r²SCAN run on BaGdScO4 in Cmcm finished: largest local moment = 6.84 μB, magnetic polarization J = 0.00 T, energy of the lowest non-ferromagnetic order relative to the ferromagnetic state = -3 meV per magnetic atom
r2SCAN+U run on AlNiBO4 in Imma finished: largest local moment = 1.63 μB, magnetic polarization J = 0.00 T, energy of the lowest non-ferromagnetic order relative to the ferromagnetic state = -9 meV per magnetic atom
GGA-PBE run on CoMnP in P-62m finished: largest local moment = 2.66 μB, magnetic polarization J = 1.04 T, absolute value of the spin polarization at EF = 37 %, energy of the lowest non-ferromagnetic order relative to the ferromagnetic state = 91 meV per magnetic atom [experiment: CoMnP (Pnma): saturation moment per atom = 1.01 μB (powder, magnetization)]
r2SCAN+rVV10 run on Mn3Rh4Bi in R-3m finished: largest local moment = 3.99 μB, magnetic polarization J = 1.36 T, absolute value of the spin polarization at EF = 77 %, energy of the lowest non-ferromagnetic order relative to the ferromagnetic state = 38 meV per magnetic atom
r2SCAN+U run on Cs3Co2F10 in Pm (remark: the magnetic order is undecided) finished: largest local moment = 1.74 μB, magnetic polarization J = 0.10 T, energy of the lowest non-ferromagnetic order relative to the ferromagnetic state = 0.0 meV per magnetic atom
r2SCAN+U run on Mn3BeO4 in I-42m finished: largest local moment = 4.02 μB, magnetic polarization J = 0.00 T, energy of the lowest non-ferromagnetic order relative to the ferromagnetic state = -189 meV per magnetic atom
r2SCAN+U+rVV10 run on TiCrF5 in C2/c finished: largest local moment = 3.07 μB, magnetic polarization J = 0.00 T, energy of the lowest non-ferromagnetic order relative to the ferromagnetic state = -2 meV per magnetic atom [experiment: saturation moment per atom = 0.254 μB (spontaneous, extrapolated to 0 K)]
r²SCAN run on Li2CoW2O8 in P-1 finished: largest local moment = 2.55 μB, magnetic polarization J = 0.00 T, energy of the lowest non-ferromagnetic order relative to the ferromagnetic state = -6 meV per magnetic atom
r2SCAN+U+rVV10 run on CrScF5 in C2/c finished: largest local moment = 3.06 μB, magnetic polarization J = 0.00 T, energy of the lowest non-ferromagnetic order relative to the ferromagnetic state = -20 meV per magnetic atom
r2SCAN+U run on Fe2TlF7 in P4/mbm finished: largest local moment = 4.04 μB, magnetic polarization J = 0.00 T, energy of the lowest non-ferromagnetic order relative to the ferromagnetic state = -121 meV per magnetic atom
r2SCAN+U run on Co2Cs2O5 in R3m finished: largest local moment = 2.78 μB, magnetic polarization J = 0.00 T, energy of the lowest non-ferromagnetic order relative to the ferromagnetic state = -500 meV per magnetic atom
HSE06 run on MnCa2TeO6 in P21/c finished: largest local moment = 4.23 μB, magnetic polarization J = 0.00 T
r²SCAN run on MnW4B3 in I4/mcm finished: largest local moment = 2.15 μB, magnetic polarization J = 0.00 T, absolute value of the spin polarization at EF = 0.0 %, energy of the lowest non-ferromagnetic order relative to the ferromagnetic state = -42 meV per magnetic atom
r2SCAN+rVV10 run on MnNiP in P4/nmm finished: largest local moment = 3.34 μB, magnetic polarization J = 0.00 T, absolute value of the spin polarization at EF = 0.0 %, energy of the lowest non-ferromagnetic order relative to the ferromagnetic state = -190.7 meV per magnetic atom
r²SCAN run on CoFeNaAs2 in Pmmn finished: largest local moment = 2.79 μB, magnetic polarization J = 0.00 T, absolute value of the spin polarization at EF = 0.0 %, energy of the lowest non-ferromagnetic order relative to the ferromagnetic state = -251 meV per magnetic atom
r2SCAN+U run on Rb2MnBr4 in I4/mmm finished: largest local moment = 4.53 μB, magnetic polarization J = 0.00 T, energy of the lowest non-ferromagnetic order relative to the ferromagnetic state = -26 meV per magnetic atom
r2SCAN+U run on Fe2O3 in I212121 finished: largest local moment = 3.96 μB, magnetic polarization J = 0.53 T, energy of the lowest non-ferromagnetic order relative to the ferromagnetic state = -275 meV per magnetic atom [experiment: Fe2O3 (α, corundum, R-3c): ordered moment = 5 μB (for Fe, approximate, neutron diffraction); Fe2O3 (γ (spinel), Fd-3m): saturation magnetisation = 0.52 T]
r²SCAN run on CePt2B in P6222 finished: largest local moment = 0.92 μB, magnetic polarization J = 0.17 T, absolute value of the spin polarization at EF = 27 %, energy of the lowest non-ferromagnetic order relative to the ferromagnetic state = 3 meV per magnetic atom
r2SCAN+rVV10 run on SnNiAs2O6 in R3 finished: largest local moment = 1.63 μB, magnetic polarization J = 0.00 T, energy of the lowest non-ferromagnetic order relative to the ferromagnetic state = -8.1 meV per magnetic atom
r2SCAN+U run on Ba3VO6B in P-1 finished: largest local moment = 1.31 μB, magnetic polarization J = 0.00 T, energy of the lowest non-ferromagnetic order relative to the ferromagnetic state = -228.6 meV per magnetic atom
GGA-PBE run on Co2HfSi in Fm-3m finished: largest local moment = 1.05 μB, magnetic polarization J = 0.44 T, absolute value of the spin polarization at EF = 98 %, energy of the lowest non-ferromagnetic order relative to the ferromagnetic state = 64 meV per magnetic atom
r²SCAN run on Cu3Ni3Co8 in P4/mmm (remark: the magnetic order is undecided) finished: largest local moment = 1.98 μB, magnetic polarization J = 1.30 T, absolute value of the spin polarization at EF = 62 %, energy of the lowest non-ferromagnetic order relative to the ferromagnetic state = 1 meV per magnetic atom
r²SCAN run on Mn2NH in P4/mmm finished: largest local moment = 3.22 μB, magnetic polarization J = 0.07 T, absolute value of the spin polarization at EF = 22 %, energy of the lowest non-ferromagnetic order relative to the ferromagnetic state = -161 meV per magnetic atom
r2SCAN+U run on CoCr2O8 in P-1 finished: largest local moment = 0.87 μB, magnetic polarization J = 0.00 T, energy of the lowest non-ferromagnetic order relative to the ferromagnetic state = -3 meV per magnetic atom
r2SCAN+D4 run on CuF2 in I41/amd finished: largest local moment = 0.72 μB, magnetic polarization J = 0.00 T, energy of the lowest non-ferromagnetic order relative to the ferromagnetic state = -66 meV per magnetic atom [experiment: CuF2 (monoclinic distorted rutile, P21/c): ordered moment = 0.75 μB (for Cu, neutron powder diffraction)]
r2SCAN+U run on VBa2Si2O7Br in P4bm finished: largest local moment = 1.52 μB, magnetic polarization J = 0.00 T, energy of the lowest non-ferromagnetic order relative to the ferromagnetic state = -4 meV per magnetic atom
r²SCAN run on Ta2EuNaO6 in Fm-3m (remark: the magnetic order is undecided) finished: largest local moment = 6.81 μB, magnetic polarization J = 0.64 T, absolute value of the spin polarization at EF = 10 %, energy of the lowest non-ferromagnetic order relative to the ferromagnetic state = 2 meV per magnetic atom
r²SCAN run on NiAs-type FeSb in P63/mmc finished: largest local moment = 2.51 μB, magnetic polarization J = 0.00 T, absolute value of the spin polarization at EF = 0.0 %, energy of the lowest non-ferromagnetic order relative to the ferromagnetic state = -135.1 meV per magnetic atom
r2SCAN+U run on FeOCl in Pmn21 finished: largest local moment = 3.74 μB, magnetic polarization J = 0.00 T, energy of the lowest non-ferromagnetic order relative to the ferromagnetic state = -213 meV per magnetic atom
GGA-PBE run on VAgP2Se6 in C2 finished: largest local moment = 1.76 μB, magnetic polarization J = 0.09 T, energy of the lowest non-ferromagnetic order relative to the ferromagnetic state = 0.0 meV per magnetic atom [experiment: saturation moment per atom = 0.15 μB (isothermal magnetization)]
r²SCAN run on Co5V6Ge5 in I-4 finished: largest local moment = 0.84 μB, magnetic polarization J = 0.05 T, absolute value of the spin polarization at EF = 97 %, energy of the lowest non-ferromagnetic order relative to the ferromagnetic state = 5 meV per magnetic atom
r²SCAN run on Ce7O12 in R-3 finished: largest local moment = 0.58 μB, magnetic polarization J = 0.16 T, absolute value of the spin polarization at EF = 100 %, energy of the lowest non-ferromagnetic order relative to the ferromagnetic state = 7 meV per magnetic atom